Simulation summary

Task: estimate the r2SCAN result for CaPt2Au3 [#191].
Answer: abs. cross section per particle volume (small sphere in water, 400–700 nm) 20 μm²/μm³ and abs. cross section per particle volume (small sphere in water, 700–1350 nm) 5.8 μm²/μm³

Q: What does r2SCAN give for NbMo4Cr [#123]?
A: The spectral position of the reflectivity minimum is 400 nm and the reflectance R(λ_dip) is 56 %.

Task: estimate the r2SCAN result for Ca4InGa3 [#25].
Answer: average partial charge on calcium by Bader partitioning 1.34 e, average partial charge on indium by Bader partitioning -1.31 e and average partial charge on gallium by Bader partitioning -1.35 e

Task: estimate the r2SCAN+rVV10 result for Ag2SnTe3 [Imm2].
Answer: occupied Te 5s band center relative to the Fermi level -11.58 eV, Te 5p orbital occupancy per atom 4.5 and occupied Te 5p band center relative to the Fermi level -2.95 eV

Q: What does r2SCAN give for Ho3Ru2Ge3 [#63]?
A: The ħω_p is 2.19 eV, the RMS Fermi velocity is 3.05 ×10⁵ m/s, the λ × ρ0 is 33.5 ×10⁻¹⁶ Ω m², the lowest free-carrier plasma energy is 1.79 eV, the largest principal plasma frequency is 2.79 eV and the ρ × λ (best axis) is 22.1 ×10⁻¹⁶ Ω m².

Task: estimate the r2SCAN result for potassium silver nitrate [#15].
Answer: average volume per atom 14.5 Å³ per atom
Experiment gives KAg(NO3)2 (P21/c) a volume of 14.08 Å³/atom (diffraction).

Task: estimate the r2SCAN+rVV10 result for AgOsOCl4 [#2].
Answer: distance between the nearest osmium and oxygen atoms 1.81 Å, distance between the nearest osmium and chlorine atoms 2.33 Å and distance between the nearest silver and chlorine atoms 2.60 Å

Q: What does r2SCAN give for YCrAl5 [P4/mmm]?
A: The Y 4d contribution to N(EF) in states per eV per Y atom is 0.43, the Cr 3d contribution to N(EF) in states per eV per Cr atom is 0.74 and the Al 3p contribution to N(EF) in states per eV per Al atom is 0.22.

Task: estimate the r2SCAN+rVV10 result for Gd3NpO4Br4 [#38].
Answer: Np 5f orbital occupancy per atom 4.2, barycentre of the filled part of the Np 5f band referenced to the valence band edge Ev -0.21 eV, O 2p orbital occupancy per atom 4.8, barycentre of the filled part of the O 2p band referenced to the valence band edge Ev -4.68 eV, Br 4p orbital occupancy per atom 5.4 and barycentre of the filled part of the Br 4p band referenced to the valence band edge Ev -4.24 eV

Q: What does r2SCAN give for NiIr4Ga5 [#123]?
A: The average partial charge on nickel by Bader partitioning is -0.29 e, the average partial charge on iridium by Bader partitioning is -0.90 e and the average partial charge on gallium by Bader partitioning is 0.78 e.

Q: What does r2SCAN give for Cs2KSnF8 [#10]?
A: The average volume per atom is 21.2 Å³ per atom.

Q: What does r2SCAN give for FeZn13 [#12]?
A: The magnetic moment is 0.11 μB/atom.

Q: What does r2SCAN give for Mg3ZnGa4 [C2/m]?
A: The average partial charge on magnesium by Bader partitioning is 1.53 e, the average partial charge on zinc by Bader partitioning is -0.84 e and the average partial charge on gallium by Bader partitioning is -0.94 e.

Task: estimate the r2SCAN result for VMoP2 [#44].
Answer: ε″ (interband, 3 eV) 13 and ε″ (interband, 5 eV) 14

Q: What does r2SCAN give for YMgNi2 [#38]?
A: The Y 4d contribution to N(EF) in states per eV per Y atom is 0.47 and the Ni 3d contribution to N(EF) in states per eV per Ni atom is 0.54.

Q: What does r2SCAN + spin-orbit coupling give for Rb5I4Cl [#71]?
A: The VB spin splitting is 0.00 meV, the spin-splitting parameter α of the valence band is 0.00 eV Å, the spin-splitting energy ΔE (CB) is 0.00 meV and the conduction-band spin-splitting coefficient α is 0.00 eV Å.